DFT results

PBEsol predicts that MgBeSn2P2As2 (P1) (remark: without LO-TO splitting) has a highest-frequency Γ mode without LO–TO splitting of 543 1/cm. r2SCAN+D3(BJ) gives MgZnAl intermetallic (Cmcm, #63) a density of states within about 0.2 eV of the Fermi energy of 0.316 states/eV per atom. WC gives MnFeIrSn intermetallic (Pmmm, #47) a calculated energy band gap of 0.0 eV. SCAN predicts that NbPt<sub>3</sub> intermetallic (Pm-3m, #221) (remark: doubtful: it includes the strain energy of another functional's geometry) has a ΔH<sub>f</sub> of -0.6 eV atom⁻¹. PBEsol gives AlGa intermetallic (P-6m2, #187) a frequency of the lowest Γ-point optical mode (negative values denote imaginary frequencies) of 76.18 1/cm. optB88-vdW predicts that NbPd<sub>2</sub> intermetallic (Immm, #71) has a density of states within about 0.2 eV of the Fermi energy of 0.644 states/eV per atom and a ⟨v<sub>F</sub>⟩ of 5.268 10⁵ m/s. r2SCAN-L gives Ga<sub>2</sub>SbBi (I-42d, #122) a density of states within about 0.2 eV of the Fermi energy of 0.022 states/eV per atom. PET-OMat-S (machine-learned potential) gives Y3HfN4 (Cmmm) (remark: without LO-TO splitting) a highest-frequency Γ mode without LO–TO splitting of 574 1/cm. HSE06 predicts that ScGaN<sub>2</sub> (scandium gallium nitride) (Cm, #8) (+2% uniaxial strain along [010]) has a frequency of the lowest Γ-point optical mode (negative values denote imaginary frequencies) of 137.7 1/cm. PBEsol predicts that Zn<sub>5</sub>Ga<sub>2</sub>S<sub>8</sub> (zinc gallium sulfide) (I-4m2, #119) (remark: without LO-TO splitting) has a highest-frequency Γ mode without LO–TO splitting of 366 1/cm. In the lab, unstrained Si (Fd-3m) shows a volume of 20.02 Å³/atom (diffraction). PBEsol predicts that hexagonal diamond silicon (P6<sub>3</sub>/mmc, #194) (+0.75% biaxial strain in the (0001) plane) has a volume per atom of 20 Å³ per atom. PBEsol gives BaZn3Al (I4mm) a ρλ figure of merit for basal-plane transport of 12.29 10⁻¹⁶ Ω m², a ρ<sub>0</sub> × λ (∥ c) of 15.29 10⁻¹⁶ Ω m², a Poisson's ratio ν<sub>H</sub> in the Hill approximation of 0.319, a speed of sound (longitudinal, polycrystalline) of 3.801 km/s, a polycrystalline shear wave velocity of 1.961 km/s and a θ<sub>D</sub>^el of 234.8 K. MACE-MPA-0 (machine-learned potential) gives MgHg<sub>2</sub>Zn<sub>2</sub>Se<sub>5</sub> (magnesium mercury zinc selenide) (I-4m2, #119) (remark: without LO-TO splitting) a highest-frequency Γ mode without LO–TO splitting of 282 1/cm. r2SCAN+D3(BJ)+SOC predicts that CuAlSiSe<sub>4</sub> (I-4, #82) has a volume per atom of 22 Å³ per atom. HSE03 gives MnFe<sub>2</sub>In intermetallic (Fm-3m, #225) a total magnetic moment per atom of 0.4 μB/atom. rVV10 gives Te<sub>2</sub>AsPSe (C2/m, #12) a ΔH<sub>f</sub> of 0.0 eV atom⁻¹.